{"formula": "rhombohedral BiInMn2O6", "sg": "R3", "xc": "sX-LDA", "remark": "doubtful", "computed largest Eg near the Fermi energy [eV]": 0.580}
{"formula": "orthorhombic Ga3Al3PSb5", "sg": "Pmm2", "case": "Sn atom occupying a Sb lattice site (SnSb) (site 4 of 5), substitution level 1/10", "xc": "HSE06", "computed largest Eg near the Fermi energy [eV]": 0.446, "computed E_gap (HOMO-LUMO) [eV]": 0.000}
{"formula": "tetragonal ordered HgS0.25Se0.5Te0.25", "sg": "I-42m", "case": "neutral Hg-on-Se antisite defect (HgSe), 32-atom simulation cell", "xc": "HSE06", "computed largest Eg near the Fermi energy [eV]": 0.506}
{"formula": "triclinic Mg6Ti11BiO30", "sg": "P1", "xc": "r2SCAN", "remark": "doubtful", "computed largest Eg near the Fermi energy [eV]": 1.300}
{"formula": "chalcopyrite silver indium disulfide", "xc": "r²SCAN0", "computed largest Eg near the Fermi energy [eV]": 2.543, "computed E_gap (HOMO-LUMO) [eV]": 2.543, "lab value": "band gap 1.87 eV (tetragonal chalcopyrite)"}
{"formula": "trigonal ZrVAt6", "sg": "P-31m", "xc": "r²SCAN+D3(BJ)", "computed largest Eg near the Fermi energy [eV]": 0.704, "computed E_gap (HOMO-LUMO) [eV]": 0.704}
{"formula": "zircon-type ZrSiO4", "case": "Ru atom occupying a Si lattice site (RuSi), substitution level 1/8", "xc": "DD-RSH-CAM", "remark": "doubtful", "computed largest Eg near the Fermi energy [eV]": 3.890, "lab value": "undoped ZrSiO4 (I41/amd): band gap 7.1 eV (estimate from synchrotron-excited luminescence spectra)"}
{"formula": "monoclinic CaV2O5", "sg": "P21/m", "case": "Ir atom occupying a Ca lattice site (Ir_Ca), substitution level 1/4", "xc": "HSE06", "computed largest Eg near the Fermi energy [eV]": 1.110, "computed E_gap (HOMO-LUMO) [eV]": 1.110, "net spin magnetization integrated over the cell [Bohr magnetons]": 1, "maximum local spin moment [Bohr magnetons]": 0.706}
{"formula": "tetragonal ordered RbMg0.5Zn0.5F3", "sg": "P4/mmm", "case": "neutral vacancy on the Rb sublattice (VRb), 30-atom simulation cell", "xc": "HSE06", "computed largest Eg near the Fermi energy [eV]": 7.186, "computed E_gap (HOMO-LUMO) [eV]": 0.105, "net spin magnetization integrated over the cell [Bohr magnetons]": 1, "maximum local spin moment [Bohr magnetons]": 0.177}
{"formula": "In2AlPAs2", "sg": "P1", "case": "Sn substituting for Al (next to 4 As), 1 in 4", "xc": "TM", "computed largest Eg near the Fermi energy [eV]": 0.452, "computed E_gap (HOMO-LUMO) [eV]": 0.000}
{"formula": "Ba2LaTaO6", "sg": "R-3", "case": "Ca substituting for Ba, 1 in 8", "xc": "DSH", "computed largest Eg near the Fermi energy [eV]": 6.290, "computed E_gap (HOMO-LUMO) [eV]": 6.290}
{"formula": "AgPS4", "sg": "P-1", "xc": "HSE06+D3(BJ)", "computed largest Eg near the Fermi energy [eV]": 1.229, "computed E_gap (HOMO-LUMO) [eV]": 1.229}